DFT results

orthorhombic K$_{2}$Se$_{2}$S [No. 36] | r2SCAN meta-GGA | magnetic moment: 0.0 μB/atom
monoclinic Ni$_{2}$Ga$_{2}$O$_{5}$ [No. 12] | r2SCAN meta-GGA | magnetic moment: 0.0 μB/atom
PbFCl-type CaClF | r2SCAN meta-GGA | volume: 17 Å³/atom [experiment: volume = 17.23 Å³/atom (diffraction)]
half-Heusler LuNiSb [F-43m] | r2SCAN meta-GGA | volume: 20 Å³/atom [experiment: volume = 20.04 Å³/atom (diffraction)]
orthorhombic CuWO$_{2}$F$_{4}$ [No. 38] | a learned potential, which relaxed it where DFT didn't | volume, as a learned potential alone relaxes it: 15.69 Å³ per atom | formation energy, as a learned potential alone relaxes it: -2.143 eV per atom | energy above rivals, as a learned potential alone relaxes it: 92 meV per atom
Cu3Ni2Au2O8 [P-1] | r2SCAN+U | density: 7.03 g/cm³ | energy above competing phases: 76 meV/atom
rhombohedral BaTiO3 [R3m] | G0W0@r2SCAN | least direct gap by G0W0 from r2SCAN: 4.65 eV | excess of the least direct gap over the band gap by G0W0 from r2SCAN: 0.40 eV [experiment: BaTiO3 (P4mm): smallest direct gap = 3.05 eV (298 K, optical absorption)]
Pb2TiTcO6 [Pma2] | r2SCAN meta-GGA | magnetic moment: 0.0 μB/atom
tetragonal ZnSO$_{4}$ [No. 82] | G0W0@r2SCAN | least direct gap by G0W0 from r2SCAN: 9.03 eV | excess of the least direct gap over the band gap by G0W0 from r2SCAN: 0.58 eV
monoclinic BaGeBr$_{4}$ [No. 4] | HSE06 hybrid DFT | computed band gap: 4.0 eV
triclinic MgVO$_{3}$ [No. 2], non-spin-polarized | DFT (PBE) | formation energy: -2.5 eV/atom
hexagonal Cu$_{3}$ScS$_{3}$ [No. 194] | HSE06 hybrid DFT | formation energy: -0.9 eV/atom
KMoReO6 [P42/mmc], no spin | r2SCAN meta-GGA | volume: 13 Å³/atom
orthorhombic Cs$_{4}$AuCl$_{5}$ [No. 38] | r2SCAN+rVV10 | magnetic moment: 0.0 μB/atom
monoclinic double perovskite Sr$_{2}$YbNbO$_{6}$ | r2SCAN meta-GGA | density: 6.45 g/cm³ | energy above competing phases: -42 meV/atom | cohesive energy: 6.20 eV/atom
cubic HgIn$_{2}$Se$_{4}$ [No. 227] | r2SCAN+rVV10 | magnetic moment: 0.0 μB/atom
MnTcI3Br3 [P3] | r2SCAN+U | density: 4.56 g/cm³
CuFe4S4 [Pmm2], compare: mixture | BEEF-vdW against the same mixture | energy in BEEF-vdW above the mixture of its competing phases: 96 meV per atom
hexagonal EuGaSn [No. 194] | r2SCAN meta-GGA | shear modulus: 33 GPa | Young's modulus: 80 GPa
ThSnOS2 [P4/nmm], compare: mixture | LDA against the same mixture | energy in LDA above the mixture of its competing phases: 45 meV per atom
monoclinic CrBr$_{2}$ [No. 12], double counting: following, kelvin: 600 | PBEsol+DMFT at 600 K | magnetic ions' share of the states at the poorer edge of that gap: 66 %
U2Mn3FeGe4 [C2] | r2SCAN meta-GGA | formation energy: -0.4 eV/atom
MgCrF6 [R-3] | spin-polarised G0W0@HSE06 | margin from the conduction edge up to the lowest empty d level by G0W0 from HSE06: 0.00 eV
CsYSn2S6 [P63/mcm, No. 193] | DFT (PBE) | magnetic moment: 0.0 μB/atom